First-principles data

SevenNet-0 (machine-learned potential) gives intermetallic BaAu2Sn in R-3m a bulk modulus B of 53 GPa.

PET-MAD-S 1.6 (machine-learned potential) gives the cesium thallium iodide CsTlI2 in R3m a bulk modulus B of 12 GPa.

GGA-PBEsol gives intermetallic SrNiAu2 in R3m a bulk modulus B of 64 GPa.

MACE-MPA-0 (machine-learned potential) gives intermetallic BaPt3Ni2 in P6/mmm a bulk modulus B of 132 GPa.

r²SCAN gives intermetallic MgCoGa in I4mm a bulk modulus B of 85 GPa.

PET-OMat-S (machine-learned potential) predicts that CaLaRhNi in Amm2 has a bulk modulus B of 51 GPa.

GGA-PBEsol predicts that the magnesium cadmium zinc telluride MgCdZn2Te4 in Cm has a bulk modulus B of 44 GPa.

PET-OMat-S (machine-learned potential) predicts that MgBe2ZnSeS3 in Cm has a bulk modulus B of 71 GPa.

MACE-MPA-0 (machine-learned potential) predicts that MoPdGe in P-62m (remark: doubtful: it relaxed to a cell whose proportions differ from the given one's by over 8%) has a bulk modulus B of 200 GPa.

SevenNet-0 (machine-learned potential) gives intermetallic IrRh2Zn in I-4m2 a bulk modulus B of 230 GPa.

SevenNet-l3i5+D3(BJ) (machine-learned potential) predicts that the zinc hafnium titanium oxide Zn2HfTiO6 in R3 has a bulk modulus B of 189 GPa.

r²SCAN gives Be2TeO in Cm a bulk modulus B of 54 GPa.

MACE-MPA-0 (machine-learned potential) predicts that Al3GaP3Sb in Amm2 has a bulk modulus B of 79 GPa.

GGA-PBEsol predicts that intermetallic ZnAl2SnBi4 in I-42m has a bulk modulus B of 41 GPa.

GGA-PBEsol gives Ti5Cr in P4/mmm a bulk modulus B of 125 GPa.

GGA-PBEsol predicts that intermetallic Cu2Zn3 in P-3m1 has a bulk modulus B of 108 GPa.

rVV10 gives ScHBrI in R3m a bulk modulus B of 33 GPa.

GGA-PBEsol predicts that intermetallic Hf2MoIn in P4/mmm has a bulk modulus B of 134 GPa.

GGA-PBEsol predicts that GaInZnSe3Te in P1 has a bulk modulus B of 35 GPa.

SevenNet-l3i5 (machine-learned potential) predicts that intermetallic CrMo2Co6Zn3 in Cmmm has a bulk modulus B of 193 GPa.

Experiment gives YPt3B (P4mm) a bulk modulus of 185 GPa (synchrotron powder XRD in a diamond anvil cell with He). GGA-PBEsol predicts that the yttrium platinum boride YPt3B in P4mm has a bulk modulus B of 203 GPa.

GGA-PBEsol predicts that Si2MoWO10 in P-1 has a bulk modulus B of 75 GPa.

PET-OMAD-S (machine-learned potential) gives Zn3HgTeS3 in Cm a bulk modulus B of 63 GPa.

GGA-PBEsol gives MgV2Rh3 in P4/mmm a bulk modulus B of 181 GPa.

GGA-PBEsol gives intermetallic WMoAgAl9 in P312 a bulk modulus B of 130 GPa.

PET-OMat-S (machine-learned potential) gives intermetallic MgScNi in I4mm a bulk modulus B of 61 GPa.

GGA-PBEsol predicts that the scandium indium nitride ScInN2 in Pmmn has a bulk modulus B of 194 GPa.

PET-OMAD-S (machine-learned potential) gives the copper silver gallium selenide CuAgGa2Se4 in I-4 a bulk modulus B of 62 GPa.

PET-MAD-S 1.6 (machine-learned potential) predicts that Sc4Zn3Al in R-3m has a bulk modulus B of 72 GPa.

PET-OMat-S (machine-learned potential) predicts that Mn2P in P4/nmm (remark: not the ground state) has a bulk modulus B of 76 GPa.

GGA-PBEsol gives Y3CuN2S2 in P-4m2 a bulk modulus B of 87 GPa.

Experimentally, Ba (bcc, Im-3m) has a bulk modulus of 10.3 GPa (298 K, annealed). PET-OMAD-S (machine-learned potential) predicts that hcp Ba in P63/mmc has a bulk modulus B of 7 GPa.